PBEsol+DMFT gives Ga substituting for Co (next to 6 Al and 6 Co) in TiCo2Al2 (space group R3m) (1 in 14) a maximum long-time d-shell magnetic moment in the paramagnetic phase of 0.379 μ_B and a largest unscreened (instantaneous) d-shell local moment of 1.654 μ_B.

AK13 gives Mg2CdSe3 (space group Cc) a computed widest DOS gap near the Fermi level E_F of 3.733 eV and a computed E_LUMO − E_HOMO of 3.733 eV.

r2SCAN gives substitutional aluminum on the gallium site (next to 2 As and 2 Se) in AgGa3As2Se2 (space group P-4m2, no. 115) (1 in 12) a substitution energy of -0.57 eV.

HSE12s predicts that the (010) face of Ga2SSe2 (space group Cm, no. 8) (5.6 Å film) has a computed electronic band gap of 2.68 eV.

r2SCAN+SOC predicts that BaZnAlSi2 (space group I-4m2, no. 119) has an E_f of -0.29 eV per atom.

r2SCAN predicts that FeCoPd2Mn2Ni2 (space group P2/m, no. 10) has a magnetic moment per atom of 1.72 Bohr magnetons per atom.

GAM gives Be3CuS4 (space group P-43m, no. 215) an E_f of -0.30 eV per atom.

r2SCAN+rVV10 predicts that the (101) face of Rh5Ni4 (space group I4/mmm, no. 139) (13.2 Å film) has a magnetic moment per atom of 0.91 Bohr magnetons per atom.

r2SCAN+D4 predicts that the (010) surface of LuSeO3F (space group P21/m) (13.8 Å film) (remark: doubtful: it includes the strain energy of another functional's geometry) has a γ_surf of 0.59 J m-2.

MS-PBEl predicts that the (001) surface of Ti3ZnAl (space group Cmcm) (7.8 Å film) (remark: doubtful: it includes the strain energy of another functional's geometry) has a γ_surf of 1.85 J m-2.

PBEsol+D3(BJ) predicts that the (10-11) face of SrSn2Ge2 (space group P-3m1, no. 164) (10.6 Å film) (remark: doubtful) has a D(E) averaged from about 0.2 eV below to about 0.2 eV above E_F of 0.404 states/eV per atom.

PBEsol predicts that the (010) face of Mg3S2Se (space group Cc, no. 9) (6.1 Å film) has a γ_surf of 0.59 J m-2.

PET-OMat-S (machine-learned potential) gives VWRu (space group P4/nmm) an E_f of -0.08 eV per atom.

HSE06 gives the (010) surface of CsKC2 (space group Pnma) (8.8 Å film) a computed electronic band gap of 3.34 eV.

r2SCAN predicts that a neutral zinc self-interstitial in YCo2Zn (space group R3m, no. 160) (32-atom cell) has a D(E) averaged from about 0.4 eV below to about 0.4 eV above E_F of 0.528 states/eV per atom, a near-E_F spin polarization of -8.29 %, a net spin magnetisation per cell of 22.64 μ_B and a maximum site-projected spin moment of 1.773 μ_B.

WC predicts that MgZrSb (space group P4/nmm) has a D(E) averaged from about 0.2 eV below to about 0.2 eV above E_F of 0.286 states/eV per atom.

PBEsol predicts that yttrium niobate (YNbO4) (space group I41/amd, no. 141) has an average volume per atom of 14.4 Å³/atom. In the lab, YNbO4 (C2/c) shows a volume of 12.36 Å³/atom (diffraction).

r2SCAN+rVV10 predicts that Mg5Sn2 (space group Ibam) has a computed electronic band gap of 0.00 eV.

r2SCAN+SOC predicts that a neutral niobium monovacancy (site 1 of 3) in Nb7Rh (space group R-3m, no. 166) (32-atom cell) has a D(E) averaged from about 0.4 eV below to about 0.4 eV above E_F of 0.932 states/eV per atom.

r2SCAN gives substitutional mercury on the zinc site in Rh4NiZnIn2 (space group P4/mmm, no. 123) (1 in 4) a substitution energy of 1.29 eV.

MS1 gives Na3Sr3La3O2F16 (space group P1, no. 1) (far pair) (remark: doubtful: it includes the strain energy of another functional's geometry) a pair interaction energy (negative = attractive) of -0.035 eV.

optB88-vdW gives substitutional zinc on the platinum site (next to 4 Co and 8 Pt) in CoPt3 (space group Pmmm, no. 47) (16.7% Zn) a D(E) averaged from about 0.4 eV below to about 0.4 eV above E_F of 1.097 states/eV per atom, a near-E_F spin polarization of -40.90 %, a net spin magnetisation per cell of 4.775 μ_B and a maximum site-projected spin moment of 1.817 μ_B.

SevenNet-l3i5 (machine-learned potential) gives substitutional silicon on the aluminum site in Pb2AlTaO6 (space group R-3, no. 148) (1 in 4) a substitution energy of 1.63 eV.

PBEsol gives the (100) face of LaIr2Al2 (space group P4/nmm, no. 129) (8.5 Å film) a γ_surf of 1.67 J m-2.